Computed values

Crystal	Symmetry	Functional	Result	expt.
NaCe2N3	Immm	HSE06 hybrid DFT	calculated smallest valence-to-conduction band separation at the same k-point 2.47 eV	-
BaZnGaPb2	I4mm, #107	r2SCAN meta-GGA	line resistivity at 8 nm linewidth and 300 K (square cross-section, r2SCAN) 25.1 micro-ohm cm	-
MgZn(SeO3)2	P2_1/c, #14	r2SCAN meta-GGA	total magnetic moment per atom 0.00 Bohr magnetons per atom	-
LiBeH3	C2, #5	r2SCAN meta-GGA	V/N 9.1 Å³/atom	LiBeH3 (Pnma): volume = 6.30 Å³/atom (diffraction)